First-principles data

| crystal | symmetry | system | theory | remark | result | lab value |
|---|---|---|---|---|---|---|
| monoclinic MoAs₂ | C2/m | Se-on-Mo substitution (Se(Mo)), 1 in 12 | DFT-r2SCAN | - | lattice constant a 9.172 Å; lattice constant b 3.432 Å; lattice constant c 7.657 Å; mean distance from the doped site to its 11 nearest neighbours 3.065 Å; change in volume per atom 2.886 % | - |
| tetragonal Ba₃Lu₂O₆ | I4/mmm | (101) slab, 4.2 Å film | r2SCAN+rVV10 | - | electron affinity 1.32 eV | - |
| TaReSi | P-62m | (10-10) surface, 5.9 Å film | r2SCAN+SOC | - | density of states within about 0.2 eV of the Fermi level 0.718 states/eV per atom | - |
| NiAs-type NbS | P6₃/mmc | (101̄0) slab, 16.9 Å film | DFT-r2SCAN | - | density of states within about 0.2 eV of the Fermi level 0.611 states/eV per atom | - |
| tetragonal CaCoF₄ | I4₁/a | (001) slab, 10.9 Å film | HISS | - | electron affinity 1.98 eV | - |
| monoclinic ScCu₂O₄ | C2/c | Lu-on-Sc substitution (Lu(Sc)), 1 in 4 | AM05+U | - | net spin moment of the cell 4.037 μB | - |
| HfZrCN | I-4m2 | (100) surface, 9.2 Å film | DFT (LDA) | - | work function 3.16 eV | - |
| orthorhombic ordered AlP₀.₅Sb₀.₅ | Pmc2₁ | - | PET-OMat-S (machine-learned potential) | - | energy of formation -0.34 eV per atom | - |
| La2LuScO6 | P-6m2 | S substituting for O (next to 3 Lu), 1 in 24 | SevenNet-0 (machine-learned potential) | - | substitution energy 3.44 eV | - |
| Hf2TaS5Te | P3m1 | P substituting for S (site 4 of 5), 1 in 20 | rev-vdW-DF2 | - | density of states within about 0.4 eV of the Fermi level 0.380 states/eV per atom | - |
| C14 TiZn2 | P63/mmc | (10-10) surface, 4.3 Å film | DFT-r2SCAN | - | density of states within about 0.2 eV of the Fermi level 0.554 states/eV per atom; spin polarisation near the Fermi level -1.10 %; largest spin moment on one atom 1.169 μB | - |
| tetragonal LaAuN | P4/nmm | neutral vacant N site (Va(N)), 24-atom cell, from the pure elements | PET-OMAD-S (machine-learned potential) | - | defect formation energy -1.08 eV | - |
| K2NaZnF6 | - | (110) film, about 9 Å thick | DFT-PBEsol | - | density of states within about 0.2 eV of the Fermi level 0.791 states/eV per atom | - |
| tetragonal CaRuFeP₂ | I4̄m2 | neutral Ru-on-P antisite (Ru(P)), 25-atom cell | DFT-PBEsol | - | density of states within about 0.4 eV of the Fermi level 0.661 states/eV per atom; spin polarisation near the Fermi level -7.06 %; net spin moment of the cell 1.784 μB; largest spin moment on one atom 0.745 μB | - |
| orthorhombic MgZn₂S₂Te | Imm2 | (100) slab, 8.0 Å film | DFT-PBEsol | - | surface energy 0.35 J/m² | - |
| orthorhombic ordered Ga₀.₈Al₀.₂P₀.₂Sb₀.₈ | Imm2 | (100) slab, 8.5 Å film | rev-vdW-DF2 | - | electron affinity 4.32 eV | - |
| monoclinic Hf₂TiPd₄As₄ | Pm | Si-on-As substitution (Si(As)) (next to 2 Hf, 4 Pd and 1 Ti), 1 in 16 | DFT-HSE06 | - | substitution energy 0.67 eV | - |
| triclinic ZnN₆ | P1 | Ag-on-Zn substitution (Ag(Zn)), 1 in 4 | DFT (LDA) | - | net spin moment of the cell 1 μB; largest spin moment on one atom 0.286 μB | - |
| monoclinic FePdNi₄ | C2/m | (110) slab, 9.6 Å film | DFT-r2SCAN | - | surface energy 2.37 J/m² | - |
| monoclinic LiFePb₂O₆ | C2/c | - | DFT-r2SCAN | not the ground state | lattice constant a 11.63 Å; lattice constant b 7.978 Å; lattice constant c 6.145 Å; density 7.194 g/cm³; mean distance to the nearest neighbour 1.988 Å; β of the conventional cell 111.9 ° | - |
| tetragonal AgGaTe₂ | I4̄2d | Co-on-Ag substitution (Co(Ag)), 1 in 10 | optB88-vdW | doubtful: the moment doesn't fit the electron count, so bands are partly filled on this k-mesh | net spin moment of the cell 2.25 μB; largest spin moment on one atom 1.929 μB | - |
| cation-ordered wurtzite Zn₃WN₄ | - | vanadium-on-W substitution, 1 in 4 | r2SCAN+SOC | - | calculated widest gap near the Fermi level 2.732 eV; calculated gap between filled and empty levels 0.000 eV | undoped Zn3WN4 (Pmn21): band gap 4.0 eV (powder, diffuse reflectance) |
| hexagonal Ti₂AlN | P6₃/mmc | Mg-on-Al substitution (Mg(Al)), 1 in 8 | r2SCAN+SOC | - | density of states within about 0.4 eV of the Fermi level 0.441 states/eV per atom | - |
| rhombohedral LaYGeSe | R3m | - | DFT-r2SCAN | - | density of states within about 0.2 eV of the Fermi level 0.180 states/eV per atom; mean Fermi velocity 3.751 10⁵ m/s | - |